XeC2O4F2 (space group C2/m), -3% biaxial strain in the (100) plane; HSE06+D3(BJ) (remark: doubtful); harmonic mean of the directional hole effective masses: 5.313 mₑ
monoclinic Ge2 Se1 Sn1 Te2 (space group Cm, no. 8), under uniaxial strain of -1.5% in the [010] direction; GGA-PBEsol; volume per atom: 26 A^3/atom
triclinic CH₃F₂NOS (space group P1̄, no. 2), +2% equibiaxial strain in (100), other strain components zero; rVV10; calculated VBM–CBM gap: 4.4 eV
tetragonal Ge1 S4 Si1 (space group I4̄, no. 82), -1% (100) biaxial strain; MS1; conduction-band effective mass: 0.99 mₑ
orthorhombic In4 Sb2 Se1 Sn1 (space group Fmm2, no. 42); r²SCAN; volume per atom: 34 A^3/atom
K5PtCuO2 (space group P4/mmm); GGA-PBEsol; D(E) averaged from about 0.2 eV below to about 0.2 eV above EF: 0.985 states/eV per atom; shear modulus (VRH average): 12.29 GPa; modulus of elasticity (Hill average): 31.29 GPa; elastic stiffness coefficient c11: 47.65 GPa; elastic stiffness coefficient c12: 5.43 GPa; elastic stiffness coefficient c13: 8.21 GPa
SnGeSc4S8 (space group R3m), on the lattice of SnGeSc4Se8; HSE; average nearest-neighbor distance ⟨dNN⟩: 2.580 Å; avg. NN distance at the S site (4 neighbors): 2.737 Å
tetragonal Al5 Co4 Ta1 (space group P4/mmm, no. 123), +1% equibiaxial strain in (001), other strain components zero; r2SCAN+rVV10; D(E) averaged from about 0.2 eV below to about 0.2 eV above EF: 0.425 states/eV per atom; strain-induced change in total energy: 3.484 meV atom⁻¹; average in-plane stress (tensile positive): 4.372 GPa
tetragonal Al5 Au1 Mn4 (space group P4/mmm, no. 123); PET-OMat-S (machine-learned potential); ΔHf: -0.3 eV atom⁻¹
LaAuS2 (space group Pnnm); GGA-PBEsol (remark: doubtful); harmonic mean of the directional hole effective masses: 0.715 mₑ
tetragonal Ag1 Bi1 Cu1 (space group I4/mmm, no. 139); LDA; elastic stiffness coefficient c33: 134.3 GPa; elastic stiffness coefficient c44: 18.84 GPa; isotropic Poisson ratio (VRH): 0.380; longitudinal wave velocity of the polycrystalline aggregate: 3.334 km s⁻¹; S-wave velocity of the polycrystalline material: 1.465 km s⁻¹; elastic-constant Debye temperature TD: 184.0 K
monoclinic C₂H₄N₄ (space group P2₁/c, no. 14), pressure: 1.5 GPa; r2SCAN+D3(BJ) (remark: doubtful); a-axis length: 3.488 Å; vs expt.: C2H4N4 (P21/c): a = 3.787, b = 12.409, c = 9.118 Å (single crystal, 200 K, single-crystal X-ray diffraction, on the paper's own axes)
monoclinic Au5 Mo1 (space group P2/m, no. 10), +0.8% (001) biaxial strain; HISS; magnetization M: 0.0 Bohr magnetons per atom
tetragonal Ba1 Pb1 Te2 (space group P4/mmm, no. 123); TASK; conduction-band effective mass: 0.19 mₑ
La5Pb4 (space group C2/m); BEEF-vdW; D(E) averaged from about 0.2 eV below to about 0.2 eV above EF: 0.774 states/eV per atom
Sc3CuZn2CdSi2 (space group Amm2); r²SCAN; a-axis length: 4.076 Å; lattice parameter b: 11.30 Å; c: 6.652 Å; density: 5.396 g cm⁻³; average nearest-neighbor distance ⟨dNN⟩: 2.604 Å
rhombohedral indium fluoride (space group R3̄c, no. 167), -0.75% (0001) biaxial strain; PET-OMat-S (machine-learned potential); volume per atom: 16 A^3/atom; vs expt.: unstrained InF3 (R-3c): volume = 15.19 Å³/atom (diffraction)
monoclinic Hf1 S4 V1 (space group C2/m, no. 12); rev-vdW-DF2; ΔHf: -1.3 eV atom⁻¹
BeZn5S4Te2 (space group P3m1); r²SCAN; calculated minimum vertical band gap: 0.806 eV
orthorhombic Ag1 Al1 Cu1 Pt1 (space group Pmmm, no. 47); GGA-PBEsol; D(E) averaged from about 0.2 eV below to about 0.2 eV above EF: 0.374 states/eV per atom; avg. Fermi velocity vF: 7.044 10⁵ m/s; shear modulus (VRH average): 50.49 GPa; modulus of elasticity (Hill average): 137.9 GPa; isotropic Poisson ratio (VRH): 0.365; longitudinal wave velocity of the polycrystalline aggregate: 4.544 km s⁻¹
rocksalt cadmium oxide; GGA-PBEsol; elastic stiffness coefficient c44: 46.26 GPa; isotropic Poisson ratio (VRH): 0.351; longitudinal wave velocity of the polycrystalline aggregate: 5.063 km s⁻¹; S-wave velocity of the polycrystalline material: 2.426 km s⁻¹; elastic-constant Debye temperature TD: 345.4 K; vs expt.: Debye temperature = 450 K
orthorhombic F6 Ge1 Zr1 (space group Cmme, no. 67); r²SCAN; lowest photon energy hν with α ≥ 10 μm⁻¹: 5.754 eV; 589 nm reflectivity: 7.019 %; refractive index n (λ = 589 nm): 1.721; absorption index k at 589 nm: 0.000; refractive index n (λ = 193 nm): 2.388; absorption index k at 193 nm: 1.148
trigonal Mo1 Se6 Sn1 Ti1 (space group P3m1, no. 156), using the SnZrMoSe₆ cell parameters; HSE (remark: doubtful); magnetization M: 0.0 Bohr magnetons per atom
Bi3GaS3Te3 (space group Pm), +2.4% biaxial strain in the (001) plane; r2SCANh; lowest photon energy hν with α ≥ 10 μm⁻¹: 2.106 eV; 589 nm reflectivity: 42.27 %; refractive index n (λ = 589 nm): 4.668; absorption index k at 589 nm: 0.466; refractive index n (λ = 193 nm): 0.923; absorption index k at 193 nm: 1.784